- tetragonal Ag2 Ba1 Sn2 (space group I4/mmm), biaxially strained by -0.75% in the (100) plane: DFT (PBEsol) theoretical VBM–CBM gap 0.00 eV
- tetragonal Mg3 O5 Zn2 (space group I4/mmm): HSE06+BSE refractive index at 589 nm including excitonic effects 1.924
- tetragonal Ag1 Ga2 Na1 Te4 (space group I-4), biaxially strained by -2.25% in the (001) plane: HSE06 hybrid DFT theoretical VBM–CBM gap 1.69 eV
- orthorhombic indium trihydride (space group Immm): RPA@r²SCAN formation energy from the elements 0.47 eV per atom
- trigonal Cd2 P2 Ra1 (space group P-3m1): SCAN formation energy from the elements -0.64 eV per atom
- tetragonal Ba1 Cu2 Mg2 (space group I4/mmm), at the lattice parameters of CaMg2Cu2: MACE-MPA-0 (machine-learned potential) (remark: without LO-TO splitting) top zone-centre optical mode 275 cm^-1
- tetragonal Ba1 Se5 Y2 Zn1 (space group I4/mcm), at the lattice parameters of BaLa2ZnSe5: DFT (PBEsol) lowest optical phonon frequency at Γ (imaginary shown as negative) 38.73 cm^-1
- tetragonal Cl1 O3 Sc1 Sr2 (space group P4/nmm), +3% axial strain along [110] at fixed cross-section: r2SCAN meta-GGA (remark: without LO-TO splitting) top zone-centre optical mode 659 cm^-1
- NbZr5C6 (space group P-3m1): PET-OMAD-S (machine-learned potential) formation energy from the elements -0.90 eV per atom
- Cd6MgTe7 (space group R3m): PET-OMat-S (machine-learned potential) (remark: without LO-TO splitting) top zone-centre optical mode 254 cm^-1
- trigonal In1 K1 Se2 (space group P-3m1), at the lattice parameters of KScSe2: DD-r²SCANH theoretical E_g^dir 2.848 eV [experiment: In1 K1 Se2 (C2/c): band gap = 2.71 eV (film, UV/visible spectroscopy)]
- Co8RhPt (space group P4/m): DFT (PBEsol) mean density of states in a window of roughly ±0.4 eV centred on E_F 1.222 states/eV per atom, spin polarization near the Fermi level -46.67 %, G_Hill 105.7 GPa, E_Hill 276.9 GPa, highest Gamma-point phonon wavenumber of the calculated cell 253.9 cm^-1, largest atomic spin magnetic moment 1.746 Bohr magnetons